Calculated properties

paramontroseite O2V (Pnma, orthorhombic), +5.4% [001]/[100] shear strain by r²SCAN => magnetic moment per atom 0.3 μB/atom
Co2PtTi (P4/mmm, tetragonal), -2.25% (001) biaxial strain, out-of-plane dimension fixed by r²SCAN (remark: doubtful) => magnetic moment per atom 0.5 μB/atom
AlCl6Os (R-3m, rhombohedral) by PBEsol (remark: not the ground state) => magnetic moment per atom 0.0 μB/atom
CrMoPt8 (P4/m, tetragonal) by AM05 => magnetic moment per atom 0.1 μB/atom
rock-salt MnSe by LDA (remark: not the ground state) => magnetic moment per atom 2.0 μB/atom
BaFeO6S (P312, trigonal) by PBE0 => magnetic moment per atom 0.2 μB/atom
Heusler Co2MnSb, 6 GPa by LDA => magnetic moment per atom 1.3 μB/atom
CaCrF6 (R-3m, rhombohedral) by PBEsol => magnetic moment per atom 0.2 μB/atom
Ir2Mn (Cmmm, orthorhombic), +3.6% [010] uniaxial strain by r²SCAN+rVV10 => magnetic moment per atom 0.9 μB/atom
BaRuAsO6 (P312) by GAM (remark: not the ground state) => magnetic moment per atom 0.3 μB/atom
CuNi7 (Fm-3m, cubic), in the unit cell of Ni7Ag by r²SCAN => magnetic moment per atom 0.6 μB/atom
Ni3Pd (Pm-3m, cubic), in the unit cell of Ni3Fe by r²SCAN => magnetic moment per atom 0.7 μB/atom; vs expt.: unstrained Ni0.75Pd0.25 (alloy, Fm-3m): saturation moment per atom = 0.59 μB
NiO3Pt (R-3, rhombohedral) by LAK => magnetic moment per atom 0.0 μB/atom
Co2Cu5Ni (P2/m, monoclinic) by HSE06 (remark: doubtful: the cell isn't fully relaxed) => magnetic moment per atom 0.6 μB/atom
Bi2Mn (Pnnm, orthorhombic), in the unit cell of MnSb2 by HSE06 (remark: doubtful: it relaxed to a cell whose proportions differ from the given one's by over 8%) => magnetic moment per atom 1.5 μB/atom
Bi2CeLi3 (P-3m1, trigonal), (10-10) biaxial strain, ε = +0.75% by PBEsol => magnetic moment per atom 0.2 μB/atom
FeNiPt2 (P4/mmm, tetragonal), (001) biaxial strain, ε = +0.5% by HSE06 => magnetic moment per atom 1.4 μB/atom
CrRu4Ta3 (Im-3m, cubic) by r²SCAN => magnetic moment per atom 0.5 μB/atom
Au8CrZr (P4/m, tetragonal) by PBEsol+SOC => magnetic moment per atom 0.3 μB/atom
NiO3Si (R-3, rhombohedral), -1.5% [0001] uniaxial strain by WC => magnetic moment per atom 0.4 μB/atom
CaF6Re (R-3, rhombohedral), (11-20) biaxial strain, ε = +2% by HSEsol => magnetic moment per atom 0.4 μB/atom
TiFe4Au (F-43m) by TM (remark: doubtful) => magnetic moment per atom 1.4 μB/atom
C38-type AlGeMn by HSE06 => magnetic moment per atom 1.2 μB/atom; vs expt.: saturation moment per atom = 0.567 μB (Cu2Sb type, spontaneous moment)
CdCrF6Ga (P312, trigonal) by DD-RSH-CAM => magnetic moment per atom 0.3 μB/atom
GeMoY (P4/nmm, tetragonal) by LDA => magnetic moment per atom 0.0 μB/atom
Cl6KMo (R-3, rhombohedral) by vdW-DF => magnetic moment per atom 0.1 μB/atom
Cs2SrMnI2Br4 (I4/mmm) by r²SCAN+rVV10 => magnetic moment per atom 0.5 μB/atom
Fe2MnNZn (P4/mmm, tetragonal), (110) biaxial strain, ε = -1% by rMS-RPBEl => magnetic moment per atom 1.5 μB/atom
Y4TiAl5 (P4/mmm) by LDA => magnetic moment per atom 0.1 μB/atom
Cu2NiO4Si (P2/m, monoclinic) by PBEsol => magnetic moment per atom 0.2 μB/atom
FeInMn2 (F-43m, cubic) by r²SCAN (remark: not the ground state) => magnetic moment per atom 2.6 μB/atom
LaMnSi (P4/nmm, tetragonal) by vdW-DF-cx => magnetic moment per atom 0.6 μB/atom; vs expt.: saturation moment per atom = 0.08 μB (PbFCl type)